DFT results

Compound & Symmetry & Functional & Remark & Result & measured \\
\hline
K2TeS2 & Cmc21 & r2SCAN+rVV10 & without LO-TO splitting & highest zone-center phonon frequency 338 cm⁻¹ & - \\
HfTiCN & R3m, No. 160 & r2SCAN+rVV10 & - & formation energy -1.55 eV per atom & - \\
BaGe$_2$O$_5$ & Cmce, No. 64 & Boltzmann equation in r2SCAN & - & share of the lattice thermal conductivity that is tunnelling between modes at 300 K by the Boltzmann equation in r2SCAN 6.80 %; mean width of the phonons, as a share of their frequency, at 300 K by the Boltzmann equation in r2SCAN 1.73 % & - \\
AgTaWO$_6$ & Ima2, No. 46 & BSE on r2SCAN & - & linear dichroism of the O K edge 1.04 Mb; depth of the O K edge's first peak under the conduction band by the Bethe-Salpeter equation 1.1 eV & - \\
Zn$_3$Ta$_2$O$_8$ & C2/c, No. 15 & HSE06 & - & computed band gap 5.40 eV & band gap = 4.5 eV (powder, UV-Vis diffuse reflectance) \\
ordered CdTe$_{0.5}$S$_{0.5}$ & R3m, No. 160 & AMSET without the carriers' screening of phonons (r2SCAN's bands fitted to HSE06's, with spin-orbit coupling) & - & share of polar phonons in the pure crystal's scattering of electrons at 900 K 96 %; ratio of the best axis's peak power factor with electrons at 900 K by AMSET to the worst axis's at that doping 1.1; peak power factor with electrons at 900 K by AMSET along the best axis 4.9 μW/(cm K²); conductivity with 10¹⁹ electrons per cm³ at 900 K by AMSET 94 S/cm; mobility with 10¹⁹ electrons per cm³ at 900 K by AMSET 58 cm²/(V s) & - \\
Cr$_3$Si & Pm$\bar{3}$n, No. 223 & r2SCAN & - & density 6.67 g/cm³; energy above competing phases -17 meV/atom; cohesive energy 3.94 eV/atom; states at Fermi level 0.58 per eV per atom & density = 6.45 g/cm³ \\
iridarsenite (IrAs$_2$) & - & Boltzmann equation in r2SCAN & - & share of the lattice thermal conductivity that is tunnelling between modes at 300 K by the Boltzmann equation in r2SCAN 0.21 %; ratio of the best direction's lattice thermal conductivity to the worst's at 300 K by the Boltzmann equation in r2SCAN 1.14; lattice thermal conductivity in its worst direction at 300 K by the Boltzmann equation in r2SCAN 27.47 W/(m K); mean width of the phonons, as a share of their frequency, at 300 K by the Boltzmann equation in r2SCAN 0.21 %; mean lattice thermal conductivity in r2SCAN at 300 K 29.83 W/(m K) & - \\
CaLa$_2$O$_4$ & Cmce, No. 64 & HSE06 with spin-orbit coupling where it matters, averaged at 300 K, over all directions & - & mean hole mass in HSE06 1.95 mₑ & - \\
CuMg$_{14}$ZnO$_{16}$ & Cmmm, No. 65 & r2SCAN+U & - & shear modulus 123 GPa; Young's modulus 296 GPa & - \\
SrO & Pm-3m & r2SCAN & - & formation energy -2.60 eV per atom & SrO (Fm-3m): formation enthalpy = -592 kJ/mol (298 K, Kubaschewski thermochemical tables) \\
InSn$_2$S$_4$ & R$\bar{3}$m, No. 166 & r2SCAN+rVV10 & - & volume 23.2 Å³ per atom & - \\
GdCuO3 & R-3c & r2SCAN+U & - & bulk modulus 186 GPa & - \\
sulvanite Cu$_3$NbS$_4$ & - & HSE06 with spin-orbit coupling & - & linear coefficient of the conduction edge's spin splitting in HSE06 0.07 eV Å; overall share of the conduction edge's spins on one axis in HSE06 33 %; excess of the least direct gap over the band gap with spin-orbit coupling in HSE06 0.54 eV; valley splitting of the valence edge in HSE06 0.000 meV; share of Rashba's pattern in the conduction edge's spins in HSE06 0.00 %; share of Rashba's pattern in the valence edge's spins in HSE06 0.00 % & - \\
CaTi$_2$SnO$_6$ & Amm2, No. 38 & MPB, on r2SCAN with the gap of HSE06 & - & shortest wavelength at which a waveguide's dispersion is anomalous 682 nm & - \\
spinel Lu$_2$CdS$_4$ & - & HSE06 & - & formation energy -1.85 eV per atom & - \\
FeNi$_8$ (110) & I4/mmm, No. 139 & r2SCAN & - & surface energy 2.59 J/m² & - \\
B-phase VO$_2$ & - & r2SCAN, Reuss's bound at 300 K & - & Reuss bulk modulus at 300 K by r2SCAN 163.3 GPa & VO2 (C2/m): bulk modulus = 129.1 GPa (nanostructure, X-ray diffraction in a diamond anvil cell) \\
LiHfPd (001) & P4/nmm, No. 129 & r2SCAN & - & surface energy 0.41 J/m² & - \\
CuV$_2$O$_6$ & P$\bar{1}$, No. 2 & HSE06 & - & free path beyond which half of the heat is carried at 300 K by the Boltzmann equation in HSE06 4.0 nm; share of the heat-carrying phonons' scattering that is by four-phonon collisions at 300 K by the Boltzmann equation in HSE06 23.6 % & - \\
Li$_{11}$ZrAs$_5$ & Cm, No. 8 & DD-r2SCANH with spin-orbit coupling & - & computed band gap 1.56 eV & - \\
MnPd$_2$ (013) & Pnma, No. 62 & r2SCAN & - & surface energy 1.57 J/m² & - \\
Cr2SiO4 & Fddd & time-dependent r2SCAN & - & main peak of electron energy loss by TDDFT 25.5 eV & - \\
BeCdSi2As4 & I-4 & Boltzmann equation in r2SCAN & - & share of the lattice thermal conductivity that is tunnelling between modes at 300 K by the Boltzmann equation in r2SCAN 0.34 %; ratio of the best direction's lattice thermal conductivity to the worst's at 300 K by the Boltzmann equation in r2SCAN 1.24; lattice thermal conductivity in its worst direction at 300 K by the Boltzmann equation in r2SCAN 14.43 W/(m K); mean width of the phonons, as a share of their frequency, at 300 K by the Boltzmann equation in r2SCAN 0.51 %; mean lattice thermal conductivity at 300 K by the Boltzmann equation in r2SCAN 16.74 W/(m K); mean lattice thermal conductivity in r2SCAN at 300 K in grains of 20 nm 3 W/(m K) & - \\